Simulation summary

Within evGW0@PBEsol, BaScSiF (P4/nmm) (-1.5% biaxial strain in the (100) plane) is found to have a theoretical minimum direct band gap of 1.815 eV.
tetragonal Al4PAs2Sb (P-42m) (uniaxial [110] strain of +2.4%) was studied in hybrid DFT (HSE06), where its theoretical minimum direct band gap equals 1.182 eV.
Within DD-RSH-CAM, tetragonal LiCuAl2Te4 (I-4) is found to have a theoretical minimum direct band gap of 2.862 eV.
hexagonal Sc2CSe (P63/mmc) (lattice fixed to that of Y2CSe) was studied in hybrid DFT (HSE06), where its theoretical minimum direct band gap equals 1.613 eV.
Within RS-DDH, cubic Mg4SnGeO8 (F-43m) is found to have a theoretical minimum direct band gap of 5.615 eV.
Within DD-RSH-CAM, hexagonal zinc telluride (P63mc) (uniaxial [0001] strain of +1.5%) is found to have a theoretical minimum direct band gap of 2.359 eV. Experiment gives ZnTe (P63mc) a band gap of 2.3 eV (nanostructure, micro-photoluminescence of single nanowires at room temperature).
Ba2ZrGeO6 (Fm-3m) (on the lattice of Ba2ZrSnO6) was studied in mBEEF, where its theoretical minimum direct band gap equals 3.190 eV.
Within HSE12s, tetragonal PbLaO2Br (I4mm) is found to have a theoretical minimum direct band gap of 4.251 eV.
Within LDA+U, MgHg2Zn2S5 (Imm2) is found to have a theoretical minimum direct band gap of 0.742 eV.
Within hybrid DFT (HSE06), tetragonal Cd2CuInS4 (I-42m) (lattice fixed to that of Mg2CuInS4) is found to have a theoretical minimum direct band gap of 1.616 eV.
orthorhombic InGa2AlAs4 (Pmm2) (+2.4% equibiaxial strain in (100), other strain components zero) was studied in M08-HX, where its theoretical minimum direct band gap equals 3.287 eV.
Within hybrid DFT (HSE06), LuIn6GaN8 (P3m1) is found to have a theoretical minimum direct band gap of 1.130 eV.
rhombohedral Cd3Zn2Se2Te3 (R3m) (under biaxial strain of +0.75% in the (0001) plane) was studied in r2SCAN+D3(BJ), where its theoretical minimum direct band gap equals 0.874 eV.
rhombohedral CaY2SnO6 (R3) was studied in LMBJ, where its theoretical minimum direct band gap equals 5.933 eV.
Within LC-ωPBE, KAlSe2 (R-3m) is found to have a theoretical minimum direct band gap of 7.903 eV.
Within DD-PBE0, tetragonal Rb2KTeH (P4/mmm) (uniaxial [100] strain of +1%) is found to have a theoretical minimum direct band gap of 4.290 eV.
Within AM05, triclinic Cs2Bi2O5 (P1) (uniaxial [100] strain of -2.25%) is found to have a theoretical minimum direct band gap of 1.491 eV.
Within HISS+SOC, trigonal Si2GeSn (P3m1) (remark: doubtful) is found to have a theoretical minimum direct band gap of 0.312 eV.
cubic Li2CuSb (F-43m) was studied in DFT-PBEsol, where its theoretical minimum direct band gap equals 1.038 eV.
Within HISS, tetragonal Ca4S3Se (P4/mmm) is found to have a theoretical minimum direct band gap of 3.711 eV.
Within r2SCAN+rVV10, tetragonal BeAg2TiS4 (I-42m) (uniaxial [100] strain of -1%) is found to have a theoretical minimum direct band gap of 1.400 eV.
Within HSEsol, tetragonal In2GaP2Sb (I-4m2) is found to have a theoretical minimum direct band gap of 0.675 eV.
orthorhombic HfZr2TiO8 (Cmmm) was studied in hybrid DFT (HSE06), where its theoretical minimum direct band gap equals 4.239 eV.
Within hybrid DFT (HSE06), monoclinic Cs3LaIn2S6 (Cm) is found to have a theoretical minimum direct band gap of 2.980 eV and a direction-averaged hole mass mh (harmonic mean) of 1.464 m_e.
SrPbWO6 (P312) was studied in SCAN0, where its theoretical minimum direct band gap equals 3.814 eV.
Within hybrid DFT (HSE06), tetragonal In4BAs5 (I-4) is found to have a theoretical minimum direct band gap of 0.853 eV and a direction-averaged hole mass mh (harmonic mean) of 0.117 m_e.
trigonal La2Tl2SSe3 (P3m1) (lattice fixed to that of Y2Tl2SSe3) was studied in hybrid DFT (HSE06), where its theoretical minimum direct band gap equals 2.487 eV.
orthorhombic cesium tantalate (CsTaO3) (Cmmm) was studied in DFT (r2SCAN), where its theoretical minimum direct band gap equals 2.754 eV.
rhombohedral HgHfCl6 (R-3) (uniaxial [0001] strain of +3%) was studied in TASK, where its theoretical minimum direct band gap equals 3.091 eV.
orthorhombic In5GaAs6 (C222) (lattice fixed to that of In5GaSb6) was studied in PBE0 (remark: doubtful: the k-mesh, or the interpolation on it, may be too coarse), where its theoretical minimum direct band gap equals 0.596 eV.
monoclinic lanthanum ditelluride (LaTe2) (C2/m) (uniaxial [100] strain of -0.75%) was studied in DFT-PBEsol, where its theoretical minimum direct band gap equals 0.872 eV.
Within DFT-PBEsol, rhombohedral barium selenide (BaSe) (R3m) (lattice fixed to that of BaTe) is found to have a theoretical minimum direct band gap of 2.048 eV. In experiments on unstrained BaSe (phase not stated), the smallest direct gap is 3.66 eV (2 K, at X).